HfZrCrN3 (I4mm, #107), in the CrTiHfN3 lattice by DFT (PBEsol) => net spin moment 0.34 Bohr magnetons per atom
ordered AlP0.5As0.5 (R3m, #160), (0001) in-plane biaxial strain of +3.6%, no out-of-plane cell relaxation by DFT (PBEsol) => total (electronic + ionic) dielectric constant 11.7
Al2InScO6 (P-3m1, #164), 6 GPa by HSE06 hybrid DFT => computed VBM–CBM gap 4.85 eV
AlGa2In3P6 (Cm, #8) by DFT-LDA => computed lowest direct bandgap 1.042 eV
Co3PtGeSi3 (R3) by SCAN (remark: doubtful: it includes the strain energy of another functional's geometry) => formation energy from the elements -0.39 eV/atom
CrWN (P4/nmm, #129) by PET-OMat-S (machine-learned potential) => V/N 10.7 A^3/atom
CeNO4 (Cmcm, #63), under uniaxial strain of -3% in the [100] direction by DFT (PBE) => longest N–X distance (X = first-shell neighbor) 1.299 Å, mean transverse normal strain 0.987 %
CuAlTe2 (P3m1), +1% biaxial strain in the (0001) plane, other dimensions held by DFT (PBEsol) => average nearest-neighbor distance 2.567 Å, minimum first-shell distance around Te 2.537 Å, longest Te–X distance (X = first-shell neighbor) 2.741 Å
FePt (Pm-3m, #221) by DFT (PBEsol) (remark: not the ground state) => electronic density of states near the Fermi level (within about 0.2 eV) 1.394 states/eV per atom, mean Fermi speed 3.166 10⁵ m/s, spin polarization around the Fermi energy -81.81 %, elastic stiffness c11 119.8 GPa, elastic stiffness c12 265.1 GPa, elastic stiffness c44 98.71 GPa
alpha-Ti, biaxially strained by +1.6% in the (0001) plane by WC => electronic density of states near the Fermi level (within about 0.2 eV) 1.076 states/eV per atom, mean Fermi speed 2.712 10⁵ m/s
ordered Hf0.5Zr0.5N (P4/mmm, #123), under uniaxial strain of -1% in the [100] direction by r2SCAN meta-GGA => V/N 11.7 A^3/atom
Cd4Mg2Se3Te3 (P3m1, #156) by DFT (PBE) => average electron effective mass 0.10 m₀
CuSn2CdO4 (P4mm, #99) by rev-vdW-DF2 => D_calc 6.064 g/cm³, average nearest-neighbor distance 2.139 Å, length of lattice vector a 3.895 Å, c lattice constant 8.615 Å, average of the 4 shortest interatomic distances from the Cu site 1.966 Å
In2NP (P3m1), +0.8% uniaxial strain along [1-100] by DFT (PBEsol) => mean transverse normal strain -0.261 %
cubic Ti3Sb, under uniaxial strain of -2.4% in the [001] direction by SevenNet-0 (machine-learned potential) => V/N 17.7 A^3/atom [experiment: unstrained Ti3Sb (Pm-3n): volume = 17.76 Å³/atom (diffraction)]
perovskite TaSrNO2 (I4/mcm, #140), biaxially strained by +2.4% in the (001) plane by DFT (PBEsol) => V/N 13.3 A^3/atom
LaNi2BiSi (I4mm) by RPBE => electronic density of states near the Fermi level (within about 0.2 eV) 0.612 states/eV per atom
AlGa6N3As4 (R3m, #160), (0001) in-plane biaxial strain of +2%, no out-of-plane cell relaxation by DFT (PBEsol) => computed VBM–CBM gap 0.00 eV
LaLuY2O6 (Pm) by HSE06@PBE => computed VBM–CBM gap 5.77 eV
WMo3O12 (Pm), -1.5% biaxial strain in the (001) plane, other dimensions held by rev-vdW-DF2 => reciprocal of the direction-averaged inverse hole effective mass 1.764 m₀, strain energy 6.436 meV atom⁻¹, avg. in-plane stress (+ = tension) -5.143 GPa
4H-SiC by PET-OMat-S (machine-learned potential) => energy relative to the P3m1 phase 0.97 meV atom⁻¹
WSeS (P-6m2, #187) by PBE+D3(BJ) => length of lattice vector a 3.213 Å, c lattice constant 24.92 Å, D_calc 8.791 g/cm³, average nearest-neighbor distance 2.462 Å
rutile GeO2 (P42/mnm, #136), 7.5 GPa by DFT (PBEsol) => V/N 9.1 A^3/atom [experiment: GeO2 (P42/mnm) at ambient pressure: volume = 9.22 Å³/atom (diffraction)]
Ge2V2Te5 (P-3m1), P-3m1 order with 29% unlike pairs by r²SCAN+rVV10 => net spin moment 0.46 Bohr magnetons per atom
Sb2Se2Te, 2D sheet by r2SCAN meta-GGA (remark: doubtful) => E_vac − E_CBM 4.26 eV
RuFeAl2 (P4/mmm), at 6 GPa by DFT (PBE) => electronic density of states near the Fermi level (within about 0.2 eV) 0.901 states/eV per atom, mean Fermi speed 3.606 10⁵ m/s, spin polarization around the Fermi energy -45.56 %, maximum site-projected spin moment 0.787 μB
cinnabar HgTe, biaxially strained by +2.25% in the (0001) plane by DFT (PBEsol) (remark: without LO-TO splitting) => top zone-centre optical mode 167 1/cm [experiment: HgTe (zinc blende, F-43m): highest zone-centre phonon = 116 cm⁻¹ (film, 1.5 K, resonant Raman scattering)]
L12 FeNi3 by optB86b-vdW => V/N 10.8 A^3/atom [experiment: volume = 11.14 Å³/atom (diffraction)]
SnHfSr2O6 (C2/m, #12), 12 GPa by DFT (PBEsol) => total (electronic + ionic) dielectric constant 17.7
Ti2ZrBa3O9 (Pmm2, #25), under uniaxial strain of -2.4% in the [010] direction by DFT (PBEsol) => average electron effective mass 0.76 m₀
Zr4CP4 (I4/mmm, #139) by LAK => V/N 24.8 A^3/atom
B3 BeS by GW (G₀W₀@PBE) => computed VBM–CBM gap 4.58 eV [experiment: band gap = 5.5 eV]